Crystal, Space group, Case, experiment, Theory, Calculated band gap Eg [eV]
KNaNb2O6, "Pm, monoclinic", (001) plane strained biaxially by -0.75%, -, HSE06, 3.47
AlBN2, P-4m2, +2% biaxial strain in the (001) plane, -, r2SCAN, 3.33
TaNi5, Cmmm, -, -, HSE12s, 0.00
SrTe, "P63/mmc, hexagonal", "uniaxial [11-20] strain of +2.4%, laterally clamped", unstrained SrTe (Fm-3m): smallest direct gap 3.6 eV (optical spectroscopy), GW (G₀W₀@r2SCAN), 3.20
Mg2CdP2, "P3m1, trigonal", -, -, r2SCAN, 1.20
Zr4CN3, "P-3m1, trigonal", -, -, HISS, 0.00
Y2O2Te, "I4/mmm, tetragonal", [100] axis strained uniaxially by -0.8%, -, r2SCAN, 1.38
Ga2Al5P4Sb3, "R3m, rhombohedral", (11-20) plane strained biaxially by +3%, -, r2SCAN+rVV10, 0.00
AgHg2BSe4, "I-4, tetragonal", (001) plane strained biaxially by +0.8%, -, LC-ωPBE, 5.00
h-BN, P63/mmc, at 2 GPa, "BN (hexagonal (h-BN), P63/mmc) at ambient pressure: band gap 5.8 eV (reflection)", LDA, 3.94
Fr6H2BrCl3, "Cm, monoclinic", (100) plane strained biaxially by -3%, -, HISS, 3.96
Ti2MoIr, "Fm-3m, cubic", -, -, r2SCAN, 0.00
Cu2GeSSe2, "Imm2, orthorhombic", -, -, TASK, 0.00
B3As2Sb, "Imm2, orthorhombic", -, -, r2SCAN, 0.99
Sc2CuAgSe4, Cm, -, -, LAK, 1.33
AgCu5, "P4/mmm, tetragonal", -, -, LDA, 0.00
orthorhombic LaScO3, "Pnma, orthorhombic", (001) plane strained biaxially by +1.6%, unstrained LaScO3 (Pnma): band gap 6.0 eV (onset of optical conductivity), HSE06, 5.86
Al3GaPAs2Sb, "P1, triclinic", -, -, HSE06, 1.69
Y2C, "P-3m1, trigonal", -, "Y2C (R-3m): band gap 0 eV (metallic, no gap)", SOGGA, 0.00
Sr3Ag2Mg2P4, "P-3m1, trigonal", -, -, SCAN0, 1.67
W3Fe, "R-3m, rhombohedral", -, -, SOGGA, 0.00
Pb2Ge7Si, Imm2, -, -, HSE06, 0.00
ilmenite-type MnGeO3, R-3, -, -, DD-RSH-CAM, 5.08
Fe2IrAl3, "P4/mmm, tetragonal", -, -, LDA, 0.00